## CuRhSnS4 [P4122]
DFT-HSE06 results
theoretical lowest direct bandgap: 2.05 eV

## Cu2BeGeTe4 [I-4]
r2SCANh results
theoretical lowest direct bandgap: 1.04 eV
mass density: 5.85 g/cm^3
E_compound − E_competing phases: -3 meV/atom

## Ga2GeTe [I-42d]
DFT-PBEsol results
theoretical lowest direct bandgap: 0.24 eV

## Nb2O2(Se2O5)(SeO3)2 [Pc]
DFT-HSE06 results
theoretical lowest direct bandgap: 3.71 eV

## AgIn3As2Te2 [P-4m2]
DFT-HSE06 results
theoretical lowest direct bandgap: 0.42 eV

## Bi2OS2 [P4/nmm]
HSE06+D3 results
theoretical lowest direct bandgap: 1.21 eV
mass density: 7.94 g/cm^3
E_compound − E_competing phases: 2 meV/atom
experiment: band gap = 0.99 eV (tetragonal layered, CeOBiS2 type, powder, diffuse reflectance)

## Ge3AsP2 [C2/m]
DFT-HSE06 results
theoretical lowest direct bandgap: 1.21 eV

## BaMg2O3 [Immm]
DFT-HSE06 results
theoretical lowest direct bandgap: 4.93 eV
theoretical band gap including spin-orbit coupling: 4.70 eV
mass density: 4.92 g/cm^3
E_compound − E_competing phases: 47 meV/atom

## TbAlH6 [R-3]
DFT-HSE06 results
remark: 4f levels left out
theoretical lowest direct bandgap: 3.93 eV

## CuZn2GaTe4 [I-42m]
DFT-HSE06 results
theoretical lowest direct bandgap: 1.70 eV
theoretical band gap including spin-orbit coupling: 1.44 eV

## Hg4TeS3 [Pmn21]
r2SCANh results
theoretical lowest direct bandgap: 0.23 eV
mass density: 7.63 g/cm^3
E_compound − E_competing phases: 36 meV/atom

## ZnBeTe2 [P-4m2]
DFT-HSE06 results
theoretical lowest direct bandgap: 2.83 eV
mass density: 5.36 g/cm^3
E_compound − E_competing phases: 26 meV/atom

## Tl2CdGeTe4 [I-42m]
DFT-HSE06 results
theoretical lowest direct bandgap: 0.76 eV
theoretical band gap including spin-orbit coupling: 0.59 eV

## AgMg2InTe4 [I-42m]
DFT-HSE06 results
theoretical lowest direct bandgap: 2.03 eV
theoretical band gap including spin-orbit coupling: 1.77 eV
mass density: 4.77 g/cm^3
E_compound − E_competing phases: 5 meV/atom

## Mg3HgTe4 [I-42m]
DFT-HSE06 results
theoretical lowest direct bandgap: 2.30 eV

## BaSnS3 [Pnma]
HSE06+D3 results
theoretical lowest direct bandgap: 1.97 eV
mass density: 5.00 g/cm^3
E_compound − E_competing phases: -31 meV/atom
experiment: BaSnS3 (monoclinic): density = 4.14 g/cm³ (experimental)

## orthorhombic copper zinc germanium sulfide
r2SCANh results
theoretical lowest direct bandgap: 1.67 eV
theoretical band gap including spin-orbit coupling: 1.66 eV
mass density: 4.40 g/cm^3
E_compound − E_competing phases: 5 meV/atom
experiment: smallest direct gap = 2.38 eV (300 K, electrolyte electroreflectance), band gap = 2.25 eV (wurtz-stannite, direct), density = 4.34 g/cm³ (orthorhombic)

## bismuth orthoborate [P21/c]
DFT-HSE06 results
theoretical lowest direct bandgap: 4.43 eV

## GeSi2O6 [C2/c]
DFT-HSE06 results
theoretical lowest direct bandgap: 6.82 eV

## BiMg2O2(AsO4) [Cmcm]
DFT-HSE06 results
theoretical lowest direct bandgap: 4.86 eV
theoretical band gap including spin-orbit coupling: 4.48 eV
mass density: 5.41 g/cm^3
E_compound − E_competing phases: 7 meV/atom

## Na3LaO3 [R-3]
DFT-HSE06 results
theoretical lowest direct bandgap: 4.41 eV
mass density: 3.88 g/cm^3
E_compound − E_competing phases: 55 meV/atom

## tetragonal lanthanum fluoride selenide
DFT-HSE06 results
theoretical lowest direct bandgap: 1.99 eV
experiment: band gap = 2.2 eV

## Cu2MgIn2S5 [Cm]
DFT-HSE06 results
theoretical lowest direct bandgap: 1.30 eV
mass density: 4.12 g/cm^3
E_compound − E_competing phases: 19 meV/atom

## LiNiRhF6 [P42nm]
r2SCAN+U results
theoretical lowest direct bandgap: 2.50 eV